Simulation summary

B3LYP run on RuAsSe (P2_1), biaxial ε∥ = +1%, (001) plane finished: calculated band gap = 2.15 eV
r2SCAN meta-GGA run on Pd2Au3In2 (C2/m) finished: calculated band gap = 0.00 eV
HSE06 hybrid DFT run on Ba2Cu2ZnO2S2 (I4/mmm) finished: calculated band gap = 2.00 eV
HSE06 hybrid DFT run on Hf2Pt2GaBi (P-4m2) finished: calculated band gap = 1.01 eV
SG4 run on Zr3CoBi (P2_1/m) finished: calculated band gap = 0.00 eV
HSE06 hybrid DFT run on scheelite-type BaMoO4, uniaxially strained by -1.5% along [100] finished: calculated band gap = 5.70 eV [measured: unstrained BaMoO4 (scheelite, I41/a): optical gap 4.3 eV (powder, solid-state synthesis at 900 C, crystallite size 154 nm, UV-Vis absorption)]
HSE06 hybrid DFT run on Zr5Mo2 (I4/mmm), in the Nb5Mo2 lattice finished: calculated band gap = 0.00 eV
HSE06+D3 run on GeS2 (P4_2/nmc), uniaxially strained by +2% along [001] finished: calculated band gap = 2.40 eV [measured: unstrained GeS2 (phase not stated): band gap 3.4 eV]
HSE06 hybrid DFT run on HfZn7 (Fm-3m) finished: calculated band gap = 0.00 eV
HSE06 hybrid DFT run on Ca2MgO3 (P-3m1) finished: calculated band gap = 5.73 eV
PBE0 run on Hf4SnS3Se7 (P3m1), uniaxially strained by +0.8% along [1-100] finished: calculated band gap = 1.67 eV
mBJ run on Ti3Ni3PtSb4 (Cm) finished: calculated band gap = 0.44 eV
LDA (VWN) run on Hg2SnS2Te (I4/mmm), at 4.5 GPa finished: calculated band gap = 0.00 eV
HSE06 hybrid DFT run on BaSrMg2Si2 (P4mm) finished: calculated band gap = 0.00 eV
HSE06 hybrid DFT run on Ti4Mn2Rh4Au2Al3Ga (Fmm2), uniaxially strained by -3% along [010] finished: calculated band gap = 0.00 eV
DFT-LDA run on Sn3SeTe2 (P-3m1), 17% unlike-species pairs, P-3m1 ordering finished: calculated band gap = 0.00 eV
HSE06 hybrid DFT run on CuHfNS (R-3m) finished: calculated band gap = 1.82 eV
HSE06 hybrid DFT run on Cr2MoNb2N5 (P1) (remark: doubtful) finished: calculated band gap = 0.00 eV
LAK run on Tl3AsS3 (R3m), biaxial ε∥ = +0.8%, (0001) plane finished: calculated band gap = 1.51 eV
r2SCAN meta-GGA run on Ru5Si3 (Cmmm), in the Co5Si3 lattice finished: calculated band gap = 0.00 eV
HSE06@PBE run on KSrCO3F (P-6m2), biaxial ε∥ = -1%, (0001) plane finished: calculated band gap = 6.03 eV [measured: unstrained KSrCO3F (P-6m2): optical gap 6.36 eV (single crystal, UV transmission cut-off wavelength)]
r²SCAN+rVV10 run on C6H2Br2N2O (P2_12_12_1) finished: calculated band gap = 2.18 eV
HISS run on CoPt3 (I4/mmm) finished: calculated band gap = 0.00 eV
HISS run on V6NiP (P-3) finished: calculated band gap = 0.00 eV